Calculations on a neutral Te antisite on the Cd site (Te_Cd) in CdSn2Te3 (space group P-3m1) (24-atom cell) with DFT (PBE) (remark: doubtful) yield a density of states within about 0.4 eV of the Fermi level of 0.349 states/eV per atom.
Calculations on the (11-20) surface of C2GeSi (space group R3m) (4.7 Å film, hydrogen-capped) with DFT (PBEsol) yield an ionization energy of 5.0 eV.
With r2SCAN meta-GGA, we obtain for O substituting for C (O_C) in CNZr2 (space group P4/mmm) (1 in 8) a density of states within about 0.4 eV of the Fermi level of 0.266 states/eV per atom.
Calculations on lithium magnesium nitride (LiMgN) (space group P42/mmc) with PBEsol+D3(BJ) yield a theoretical band gap of 2.1 eV. Experimentally, LiMgN (alloy, Fm-3m) has a band gap of 3.2 eV (photoacoustic spectroscopy).
Calculations on Bi substituting for Ti in HfZrTi2N4 (space group P-1) (1 in 8) with DFT-LDA (remark: doubtful: it includes the strain energy of another functional's geometry) yield a substitution energy of 8.9 eV.
Calculations on Zn substituting for In (Zn_In) (site 2 of 4) in AlGa3In4N8 (space group P3m1) (1 in 12) with MACE-MPA-0 (machine-learned potential) yield a substitution energy of 0.2 eV.
Calculations on the (11-20) surface of YScAlN3 (space group P3m1) (8.0 Å film) with HSE06 hybrid DFT yield a theoretical band gap of 1.7 eV.
With DFT-LDA, we obtain for a sheet of Br3ClGa2Ni2S4 (remark: doubtful: it includes the strain energy of another functional's geometry) a formation energy of -0.7 eV per atom.
Calculations on a (110) film of gallium monophosphide (GaP) (about 10 Å thick, with As for the outermost P) with DFT (PBEsol) yield an electron affinity of 4.3 eV.
Calculations on the (10-10) surface of h-zirconium ruthenium phosphide (space group P-62m) (5.6 Å film) with r2SCAN meta-GGA yield a density of states within about 0.2 eV of the Fermi level of 0.729 states/eV per atom.
With MACE-MPA-0 (machine-learned potential), we obtain for a sheet of MoS2SeTeW an energy of mixing from WMoS3Te and WMoSe3Te as such sheets of 6.667 meV/atom.
Calculations on MnMo4Ni2Pt (space group P4/mmm) with DFT (PBEsol) yield a density of states within about 0.4 eV of the Fermi level of 0.718 states/eV per atom.
With r2SCAN meta-GGA, we obtain for the (010) surface of W3MoSi8 (space group Cmmm) (7.8 Å film) a density of states within about 0.2 eV of the Fermi level of 0.505 states/eV per atom.
Calculations on O8Ti2VW (space group Cm) with PET-OMat-S (machine-learned potential) yield a bulk modulus of 159 GPa.
Calculations on the (11-20) surface of Ge2Sn (space group P3m1) (8.6 Å film, hydrogen-capped) with DFT (PBEsol) yield an electron affinity of 3.8 eV.
Calculations on Al9Ba4Sr (space group R3m) with PBE+D3 yield a density of states within about 0.4 eV of the Fermi level of 0.492 states/eV per atom.